crystal & symmetry & system & functional & volume [Å³/atom] & experiment \\
\hline
C$_{10}$H$_{6}$Cl$_{2}$N$_{2}$S$_{2}$ & P-1 & external pressure of 2 GPa & HSE06+D3 & 11.4 & C10H6Cl2N2S2 (P-1) at ambient pressure: volume 12.72 Å³/atom (153 K, diffraction) \\